compound  space group  system  measured  theory  remark  result
Cu<sub>2</sub>CdGeS<sub>2</sub>Te<sub>2</sub>  Fmm2, no. 42  [001] axis strained uniaxially by +1.5%  -  PBEsol  -  calculated electronic band gap 0.00 eV
C<sub>26</sub>H<sub>10</sub>N<sub>4</sub>O<sub>4</sub>  P-1, no. 2  -  -  r2SCAN+D3(BJ)  -  calculated smallest direct gap 0.527 eV
scandium(III) sulfide (Sc<sub>2</sub>S<sub>3</sub>)  Fddd, no. 70  (001)-plane biaxial strain: +2.4%  -  r2SCAN+D3(BJ)  -  hole conductivity effective mass (directional harmonic mean) 0.444 mₑ; ΔE vs. the undeformed cell 9.769 meV per atom; mean in-plane normal stress in the tension-positive convention 3.002 GPa
ordered Sn<sub>0.4375</sub>Ge<sub>0.4375</sub>Si<sub>0.125</sub>  P3m1, no. 156  (10-10) in-plane biaxial strain of -3%, no out-of-plane cell relaxation  -  LDA  -  calculated electronic band gap 0.00 eV
CrAu<sub>3</sub>  Pm-3m, no. 221  -  -  PBEsol  -  single-crystal elastic constant C12 148.2 GPa; single-crystal elastic constant C44 38.68 GPa; largest local magnetic moment (spin contribution) 3.684 μB; magnetocrystalline anisotropy energy (positive for an easy axis) 0.000 meV per atom; MCA energy density (+ easy axis, − easy plane) 0.000 MJ/m³; m<sub>L</sub> (most magnetic element) -0.032 μB
Hf<sub>2</sub>GeSiO<sub>8</sub>  I-4, no. 82  (001)-plane biaxial strain: +1%  -  r2SCAN  -  unit-cell parameter a 4.827 Å; length of lattice vector c 10.36 Å; density ρ 8.057 g/cm^3; mean NN distance 1.790 Å; minimum first-shell coordination distance d<sub>min</sub> of Si 1.665 Å; distance from silicon to the furthest atom in its first coordination sphere 1.665 Å
Y4PdAu2Zn  R-3m  -  -  r2SCAN  -  average volume per atom 22.5 Å³/atom
β-krypton difluoride  -  -  -  r2SCAN+D3(BJ)  -  average volume per atom 19.8 Å³/atom
half-Heusler zirconium nickel tin  -  -  Poisson's ratio 0.262 (half-Heusler, polycrystal, RUS), Debye temperature 398 K (from elastic constants, speeds of sound)  PBEsol  -  ν (Hill average) 0.253; polycrystalline longitudinal sound velocity 5.492 km/s; polycrystalline transverse sound velocity 3.158 km/s; Θ<sub>D</sub> (elastic) 393.9 K
Pt<sub>4</sub>Au<sub>3</sub>Sn  I4/mmm, no. 139  -  -  PBEsol  -  average DOS within approximately ±0.2 eV of the Fermi level 0.385 states/eV per atom; G<sub>Hill</sub> 43.97 GPa; isotropic Young's modulus in the Voigt–Reuss–Hill (VRH) scheme 123.4 GPa; single-crystal elastic constant C11 260.9 GPa; single-crystal elastic constant C12 172.3 GPa; single-crystal elastic constant C13 201.9 GPa
UNi<sub>2</sub>Al<sub>3</sub>  P6/mmm, no. 191  -  -  LDA  not the ground state  formation enthalpy -0.36 eV/atom
Na<sub>2</sub>AlH<sub>5</sub>  P4/mmm, no. 123  (110) in-plane biaxial strain of +3.6%, no out-of-plane cell relaxation  -  HSE06  -  calculated electronic band gap 2.83 eV
TaPd  P4/nmm  -  -  vdW-DF3-opt1  -  average volume per atom 16.2 Å³/atom
Hf<sub>2</sub>TaS<sub>5</sub>Te  P3m1, no. 156  -  -  r2SCAN+rVV10  -  incompressibility 37 GPa
Sc<sub>4</sub>Ag<sub>2</sub>NiAl  R-3m, no. 166  -  -  AM05  doubtful: it includes the strain energy of another functional's geometry  formation enthalpy -0.35 eV/atom
ZrMn<sub>3</sub>Pd<sub>12</sub>  P4/mmm, no. 123  -  -  r2SCAN  -  average DOS within approximately ±0.4 eV of the Fermi level 0.671 states/eV per atom; spin polarization near the Fermi level -14.11 %; largest local magnetic moment (spin contribution) 4.176 μB
BaPbAu<sub>2</sub>As<sub>2</sub>  P-3m1, no. 164  (11-20)-plane biaxial strain: +1.6%  -  r2SCAN  -  average DOS within approximately ±0.2 eV of the Fermi level 0.157 states/eV per atom; ΔE vs. the undeformed cell 3.671 meV per atom; mean in-plane normal stress in the tension-positive convention 1.476 GPa
Pt<sub>2</sub>Al<sub>3</sub>  P6<sub>3</sub>/mmc, no. 194  external pressure of 6 GPa  -  LAK  -  average DOS within approximately ±0.2 eV of the Fermi level 0.371 states/eV per atom
Pd<sub>2</sub>Pt<sub>4</sub>Ge<sub>3</sub>  Amm2, no. 38  [010] axis strained uniaxially by +1%  -  PBEsol  -  average volume per atom 15.1 Å³/atom
PdNiCu<sub>3</sub>  C2/c, no. 15  -  -  MACE-MPA-0 (machine-learned potential)  without LO-TO splitting  highest Γ-point phonon frequency 240 cm⁻¹
Ta<sub>2</sub>W<sub>2</sub>Cu  I4/mmm, no. 139  -  -  r2SCAN+rVV10  doubtful: it includes the strain energy of another functional's geometry  formation enthalpy 0.07 eV/atom
Mg<sub>4</sub>ZnSeTe<sub>4</sub>  Cm, no. 8  (001)-plane biaxial strain: +0.75%  -  HSE06  doubtful  hole conductivity effective mass (directional harmonic mean) 0.420 mₑ
Mn<sub>5</sub>Fe<sub>2</sub>Ni<sub>7</sub>  P4/mmm, no. 123  (001)-plane biaxial strain: +2.4%  -  PBEsol  -  average volume per atom 11.9 Å³/atom
Au<sub>2</sub>SnSb  P4/mmm, no. 123  -  -  MS-PBEl  doubtful: the k-mesh, or the interpolation on it, may be too coarse  average DOS within approximately ±0.4 eV of the Fermi level 0.436 states/eV per atom
ordered ZrSe<sub>1.6</sub>Te<sub>0.4</sub>  P3m1, no. 156  -  -  optB88-vdW  -  average DOS within approximately ±0.4 eV of the Fermi level 0.242 states/eV per atom
Ta<sub>2</sub>SC  P6<sub>3</sub>/mmc, no. 194  -  -  PET-MAD-S 1.6 (machine-learned potential)  without LO-TO splitting  highest Γ-point phonon frequency 666 cm⁻¹
VFeCoAg  Pmmm, no. 47  -  -  PBEsol  doubtful  average volume per atom 12.4 Å³/atom
ScNiGa  P-62m  -1.5% uniaxial strain along [1-100]  -  PBEsol  -  uniaxial stress σ (positive in tension) -1.843 GPa
C<sub>4</sub>Br<sub>4</sub>S<sub>3</sub>  P-1, no. 2  -  -  LDA  doubtful  m<sub>e</sub>* 1.94 mₑ
Hf<sub>2</sub>V<sub>7</sub>C<sub>6</sub>  P1, no. 1  -  -  PET-OMAD-S (machine-learned potential)  without LO-TO splitting  highest Γ-point phonon frequency 760 cm⁻¹
Ti<sub>3</sub>NbFe  C2/m, no. 12  external pressure of 6 GPa  -  PBEsol  -  calculated electronic band gap 0.00 eV
Cd<sub>3</sub>ZnSTeSe<sub>2</sub>  Amm2, no. 38  -  -  r2SCAN  -  formation enthalpy -0.67 eV/atom